First-principles data

Compound, Symmetry, Theory, Remark, Result, observed
EuZn2P2, No. 164, r2SCAN, the magnetic order is undecided, largest atomic moment 6.79 μB; magnetisation 0.83 T; size of the spin polarisation at Fermi level 100 %; lead of parallel spins over the best other order 4 meV per magnetic atom, "saturation moment per atom = 1.4 μB (trigonal anti-La2O3 (CaAl2Si2) type, single crystal, in a saturating field, magnetisation versus field)"
CuMnGaS3, No. 8, r2SCAN, -, largest atomic moment 4.11 μB; magnetisation 0.00 T; lead of parallel spins over the best other order -65 meV per magnetic atom, -
InCrO3, Pnma, r2SCAN, -, largest atomic moment 2.38 μB; magnetisation 0.00 T; lead of parallel spins over the best other order -23 meV per magnetic atom, "ordered moment = 2.5 μB (for Cr, at 1.5 K, by neutron diffraction, on a polycrystal)"
CoF3, No. 227, r2SCAN+rVV10, -, largest atomic moment 3.04 μB; magnetisation 0.18 T; lead of parallel spins over the best other order -124 meV per magnetic atom, "CoF3 (R-3c): ordered moment = 4.4 μB (for Co, 4.2 K)"
LiCr2O4, No. 14, r2SCAN, -, largest atomic moment 2.12 μB; magnetisation 0.89 T; size of the spin polarisation at Fermi level 100 %; lead of parallel spins over the best other order 22 meV per magnetic atom, -
BaNiCo3O8, No. 166, r2SCAN+U, -, largest atomic moment 1.52 μB; magnetisation 0.07 T; lead of parallel spins over the best other order -71 meV per magnetic atom, -
KFeS2, No. 5, r2SCAN, -, largest atomic moment 3.41 μB; magnetisation 0.00 T; lead of parallel spins over the best other order -392 meV per magnetic atom, "KFeS2 (C2/c): ordered moment = 2.43 μB (powder, for Fe, neutron diffraction)"
NaCuMn2O6, No. 193, r2SCAN+rVV10, the magnetic order is undecided, largest atomic moment 2.53 μB; magnetisation 0.00 T; lead of parallel spins over the best other order -81 meV per magnetic atom, -
NbVCl4F2, No. 12, r2SCAN+U, -, largest atomic moment 2.15 μB; magnetisation 0.00 T; lead of parallel spins over the best other order -23.8 meV per magnetic atom, -
CsTl4FeO4, No. 82, PBE, -, largest atomic moment 3.41 μB; magnetisation 0.00 T; lead of parallel spins over the best other order -3 meV per magnetic atom, -
Mn3Co20B6, Fm-3m, r2SCAN, -, largest atomic moment 3.47 μB; magnetisation 1.54 T; size of the spin polarisation at Fermi level 36 %; lead of parallel spins over the best other order 26 meV per magnetic atom, "Mn3Co20B6 (alloy, Fm-3m): saturation moment per atom = 0.6931 μB (6 K, SQUID magnetometry)"
Mn3Zn2Al, No. 164, r2SCAN, -, largest atomic moment 3.72 μB; magnetisation 0.45 T; size of the spin polarisation at Fermi level 8 %; lead of parallel spins over the best other order -4 meV per magnetic atom, -
Mn3O4, No. 55, r2SCAN, -, largest atomic moment 4.02 μB; magnetisation 0.00 T; lead of parallel spins over the best other order -60 meV per magnetic atom, "Mn3O4 (body-centred tetragonal, I41/amd): saturation magnetisation = 0.274 T (0 K); Mn3O4 (hausmannite, I41/amd): ordered moment = 3.78 μB (for Mn, 29 K, tetrahedral A site)"
CsY5CoI8, P2/m, r2SCAN, -, largest atomic moment 0.59 μB; magnetisation 0.00 T; lead of parallel spins over the best other order -30 meV per magnetic atom, -
NaCo2CrS4, No. 166, r2SCAN, -, largest atomic moment 2.74 μB; magnetisation 0.00 T; lead of parallel spins over the best other order -82 meV per magnetic atom, -
CrMo2O6, No. 136, PBE, -, largest atomic moment 1.98 μB; magnetisation 0.00 T; size of the spin polarisation at Fermi level 0.0 %; lead of parallel spins over the best other order -14.7 meV per magnetic atom, -
AgRuF7, No. 5, r2SCAN, -, largest atomic moment 1.54 μB; magnetisation 0.00 T; lead of parallel spins over the best other order -3 meV per magnetic atom, -
Hf5CoIn3, No. 107, r2SCAN, -, largest atomic moment 1.38 μB; lead of parallel spins over the best other order 0.0 meV per magnetic atom, -
NiIn2S4, No. 74, r2SCAN+rVV10, -, largest atomic moment 1.42 μB; magnetisation 0.00 T; lead of parallel spins over the best other order -37 meV per magnetic atom, -
LiCoO2, I-42d, r2SCAN+U, -, largest atomic moment 2.76 μB; magnetisation 0.00 T; lead of parallel spins over the best other order -152 meV per magnetic atom, -
Fe2CrBr6, Pnnm, r2SCAN+U+rVV10, -, largest atomic moment 3.60 μB; magnetisation 0.00 T; lead of parallel spins over the best other order -30 meV per magnetic atom, -
YNiO3, No. 62, r2SCAN, -, largest atomic moment 1.32 μB; magnetisation 0.22 T; lead of parallel spins over the best other order 11 meV per magnetic atom, "YNiO3 (monoclinic perovskite, P21/c): ordered moment = 1.4 μB (for Ni, Ni2+ site of charge-disproportionated structure)"
LiScCo2Ga2, No. 36, PBEsol, the magnetic order is undecided, largest atomic moment 0.75 μB; magnetisation 0.19 T; size of the spin polarisation at Fermi level 55 %; lead of parallel spins over the best other order 2 meV per magnetic atom, -
K2MnCl4, No. 11, r2SCAN+U+rVV10, the magnetic order is undecided, largest atomic moment 4.29 μB; magnetisation 0.00 T; lead of parallel spins over the best other order 0.0 meV per magnetic atom, -
TlOs(PO4)2, No. 147, r2SCAN, -, largest atomic moment 1.34 μB; magnetisation 0.00 T; lead of parallel spins over the best other order -25 meV per magnetic atom, -
Ca2Tb3Si3, No. 63, r2SCAN, 4f moments left out, largest atomic moment 0.09 μB; magnetisation 0.05 T; size of the spin polarisation at Fermi level 45 %; lead of parallel spins over the best other order 102.5 meV per magnetic atom, -
CoB, No. 198, r2SCAN, the magnetic order is undecided, largest atomic moment 0.31 μB; magnetisation 0.19 T; size of the spin polarisation at Fermi level 30 %; lead of parallel spins over the best other order 3 meV per magnetic atom, -
GdThSi4, P6/mmm, r2SCAN, -, largest atomic moment 7.05 μB; magnetisation 0.00 T; size of the spin polarisation at Fermi level 0.0 %; lead of parallel spins over the best other order -5 meV per magnetic atom, -
LaBiFe2O6, No. 8, r2SCAN, -, largest atomic moment 3.74 μB; magnetisation 0.00 T; lead of parallel spins over the best other order -318 meV per magnetic atom, -
Cs2NiMnCl6, No. 164, r2SCAN+U+rVV10, the magnetic order is undecided, largest atomic moment 4.46 μB; magnetisation 0.00 T; lead of parallel spins over the best other order -6 meV per magnetic atom, -
CsNp2Se6, No. 12, r2SCAN+rVV10, -, largest atomic moment 3.44 μB; magnetisation 0.29 T; size of the spin polarisation at Fermi level 100 %, -
Ba4MnO5, Pmmn, r2SCAN, -, largest atomic moment 3.91 μB; magnetisation 0.00 T; lead of parallel spins over the best other order -81 meV per magnetic atom, -